Simulation summary

* Ca2OSb2Sr2 [Imm2, #44], neutral missing Sr atom (V_Sr) (10-fold site), 35-atom cell, μi = μi(pure element): GGA-PBEsol defect formation energy 4.00 eV
* HfSSe [P2/m, #10]: optB88-vdW harmonic mean of the directional hole effective masses 0.275 m₀
* layered perovskite potassium tetrafluoromanganate(II), (001) facet, film 13.1 angstroms in thickness: DFT-LDA max. atomic spin moment ms 4.854 μ_B
* ruthenium diboride [Pmmn, #59]: r²SCAN lattice parameter a 2.871 Å, cell length b 4.646 Å, c lattice constant 4.040 Å; vs experiment: a = 2.865 Å (neutron powder diffraction, on the paper's own axes)
* Hf4Se3Te5 [P3m1, #156], I dopant on a Te site (I_Te) (site 1 of 5), on 1 of 15 sublattice sites: optB88-vdW (remark: doubtful: the cell isn't fully relaxed) energy of substitution -0.31 eV
* Mg3Tm [Pm-3m, #221]: GGA-PBEsol heat of formation -0.02 eV/atom
* MoSi4W [C2/m, #12]: GGA-PBEsol mean atomic volume 13.3 Å³ per atom
* tungsten trisulfide [Imma, #74], neutral missing W atom (V_W), in the sulfur-rich limit, using a cell of 32 atoms: PET-OMat-S (machine-learned potential) defect formation energy 1.34 eV
* IrLaSi3 [I4mm, #107], neutral missing Si atom (V_Si) (4-fold site), calculated in a cell of 25 atoms: r²SCAN N(E) within ~0.4 eV of EF 0.334 states/eV per atom
* wurtzite cadmium telluride [P6_3mc, #186], (10-10) facet, film 8.1 angstroms in thickness: HSE06@PBE valence band maximum below the vacuum level 5.77 eV; vs experiment: CdTe (F-43m): ionisation energy 5.8 eV
* H2MnO2 [C2/m, #12]: HSE theoretical largest eigenvalue gap in the neighborhood of the Fermi level 3.157 eV, theoretical gap between the highest occupied and lowest unoccupied levels 3.157 eV, max. atomic spin moment ms 4.602 μ_B; vs experiment: H2MnO2 (P-3m1): ordered moment 4.95 μB (for Mn, at a low temperature)
* Mo4W [C2/m, #12], (100) facet, film 12.9 angstroms in thickness: GGA-PBE E_surf 2.95 J/m²